DFT results

formula; symmetry; method; remark; top zone-centre optical mode [cm-1]; measured
FeB2O4; I-42d; r²SCAN+U; without LO-TO splitting; 1169; -
Fe5NbO10; P-1; r²SCAN+U; without LO-TO splitting; 754; -
β-Cu2V2O7; C2/c; r²SCAN+U; without LO-TO splitting; 986; -
orthorhombic Ba2MoO5; Pna21, #33; r²SCAN; without LO-TO splitting; 823; -
Ba12Hf6Zr5TiO36; P-3m1; r²SCAN; without LO-TO splitting; 815; -
tetragonal NaSr4Al2B8O18Cl3; P42nm, #102; r²SCAN; without LO-TO splitting; 1477; -
rhombohedral BN; -; r²SCAN; without LO-TO splitting; 1370; highest zone-centre phonon 1366 cm⁻¹ (rhombohedral, ABC stacking, powder, Raman spectroscopy)
LaO(O3); Pmn21; r²SCAN+rVV10; without LO-TO splitting; 1108; -
orthorhombic Bi2BeO4; Fddd, #70; B3LYP; without LO-TO splitting; 732; -
tetragonal GaHf2TaO8; I-42m, #121; r²SCAN; without LO-TO splitting; 758; -
FeTaO4; I41md; r²SCAN+U; without LO-TO splitting; 852; -
tetragonal Hf3TiO8; I-42m, #121; r²SCAN; without LO-TO splitting; 755; -